We ran SevenNet-0 (machine-learned potential) on GaScAu2S4 [P-3m1] and found that its elastic constant C44 is 9.48 GPa, its Poisson's ratio νH in the Hill approximation is 0.345, its aggregate compressional wave velocity VP is 3.670 km s⁻¹, its shear sound speed (polycrystalline) is 1.785 km s⁻¹ and its Debye temperature from elastic constants is 211.6 K.
We ran GGA-PBEsol on WNbGe2Si2 [Cm] (under biaxial strain of -1% in the (001) plane) and found that its cell length a is 8.700 angstrom, its lattice parameter b is 3.249 angstrom, its unit-cell edge length c is 6.603 angstrom, its crystal density is 9.156 g/cc, its average nearest-neighbor distance ⟨dNN⟩ is 2.648 angstrom and its shortest Nb–neighbor distance in the first coordination shell is 2.669 angstrom.
We ran GGA-PBE on Ru3Sr2BaO9 [Cmmm] (under biaxial strain of -1.5% in the (100) plane) and found that its d_max from Sr to its first coordination shell is 2.855 angstrom and its strain component in the direction normal to (100) is 1.260 %.
We ran rigid-ion Morse (force field) on rutile GeO2 [P42/mnm] (+1.5% uniaxial deformation along [110]) and found that its atomic volume is 9.5 A^3/atom. When unstrained GeO2 (P42/mnm) is measured, the volume is 9.21 Å³/atom (diffraction).
When BiLa2FeO6 [R-3] is calculated with MACE-MPA-0 (machine-learned potential), the Voigt–Reuss–Hill shear modulus is 33.83 GPa, the Young's modulus E in the Hill approximation is 90.57 GPa, the elastic constant C11 is 190.5 GPa, the elastic constant C12 is 92.89 GPa, the elastic constant C13 is 46.15 GPa and the elastic constant C33 is 125.5 GPa.
We ran GGA-PBE on Sn2Fe3V3 [P-6m2] (+3% uniaxial deformation along [0001]) and found that its atomic volume is 14.9 A^3/atom.
When Cd4HfSnO8 [P2/m] (at 2.5 GPa) is calculated with GGA-PBEsol (remark: doubtful), the mh* (harmonic average over directions) is 1.782 m_e.
We ran GGA-PBE on Sn2GeSiO8 [Cmm2] and found that its atomic volume is 10.8 A^3/atom.
When Co3Ru2Si10 [R-3m] is calculated with r²SCAN, the atomic volume is 13.4 A^3/atom.
We ran PET-OMAD-S (machine-learned potential) on HfTiCN [P4/mmm] (+1.6% [001] uniaxial strain, lateral dimensions fixed) and found that its softest optical mode frequency at q = 0 (negative if unstable) is 213.9 cm-1.
We ran GGA-PBEsol on spinel Rh2MnO4 ((001) biaxial strain, ε∥ = +2.4%, ε⊥ = 0) (remark: doubtful) and found that its E_strain is 14.81 meV per atom.
We ran LDA on Zr2HfGeO8 [P-4m2] and found that its calculated band gap is 1.01 eV.
We ran LDA on Tl2VCS [P-6m2] (spins alternating (10-11) planes) and found that its total energy referenced to the ferromagnetically initialised calculation is 9.65 meV per V atom.
We ran mBJ on cubic ZrO2 (under 7.5 GPa) and found that its effective mass of electrons is 1.01 m_e.
We ran PET-MAD-S 1.6+D3(BJ) (machine-learned potential) on SnSiO4 [F-43m] and found that its atomic volume is 22.1 A^3/atom.
When NbSSe [P3m1] is calculated with GGA-PBE (remark: doubtful), the N(E) within ~0.4 eV of EF is 0.708 states/eV per atom.
When W2ThLaB8 [Amm2] (under biaxial strain of -1.5% in the (001) plane) is calculated with r2SCAN+D3(BJ)-ATM+SOC, the calculated band gap is 0.00 eV.
We ran GGA-PBEsol on Al2NP [P-4m2] and found that its elastic constant C33 is 159.4 GPa, its elastic constant C44 is 84.05 GPa, its Poisson's ratio νH in the Hill approximation is 0.296, its empirical Vickers hardness estimate is 8.858 GPa, its aggregate compressional wave velocity VP is 8.536 km s⁻¹ and its shear sound speed (polycrystalline) is 4.591 km s⁻¹.
When Sn2ZrBa3O9 [P4/mmm] is calculated with GGA-PBEsol, the atomic volume is 14.2 A^3/atom.
When Sn2Ir [Fm-3m] is calculated with GGA-PBE (remark: without LO-TO splitting), the highest Γ-point phonon frequency is 148 cm-1.
We ran PET-OMat-S (machine-learned potential) on GeScBiTe4 [Cmme] and found that its shear sound speed (polycrystalline) is 1.914 km s⁻¹ and its Debye temperature from elastic constants is 199.8 K.
We ran CHGNet 0.3.0 (machine-learned potential) on Mg3SSeTe [P3m1] (+1% uniaxial deformation along [11-20]) and found that its E_strain is 0.173 meV per atom and its longitudinal stress in uniaxial tension (+) or compression (−) is 0.194 GPa.
When GaScAs2 [R-3m] is calculated with PET-MAD-S 1.6 (machine-learned potential) (remark: without LO-TO splitting), the highest Γ-point phonon frequency is 222 cm-1.
When Li3VO4 [Pmn21] (+0.75% biaxial strain in the (001) plane) is calculated with GGA-PBEsol, the d_max from V to its first coordination shell is 1.722 angstrom and the strain component in the direction normal to (001) is -0.727 %.